WC-type molybdenum mononitride in P-6m2, (0001) plane strained biaxially by -3% by PET-OMat-S (machine-learned potential) => cell volume per atom 10 Å3/atom; vs experiment: unstrained MoN (P63mc): volume 10.01 Å³/atom (diffraction)
magnesium tin nitride in R3m by PBE+D3(BJ) => cell volume per atom 14 Å3/atom
SeTeW, 2D slab, under an in-plane biaxial strain of -2% by CHGNet 0.3.0 (machine-learned potential) => E<sub>strain</sub> 8.441 meV/atom, average in-plane stress (tensile positive) -1.990 N/m
Cd<sub>2</sub>SeTe<sub>2</sub>Zn in Imm2, (100) plane strained biaxially by +3%, remaining dimensions unchanged by r²SCAN => mean nearest-neighbor separation 2.724 Å, d<sub>min</sub>(Se–first shell) 2.577 Å, maximum first-shell Se–neighbour separation r<sub>max</sub> 2.746 Å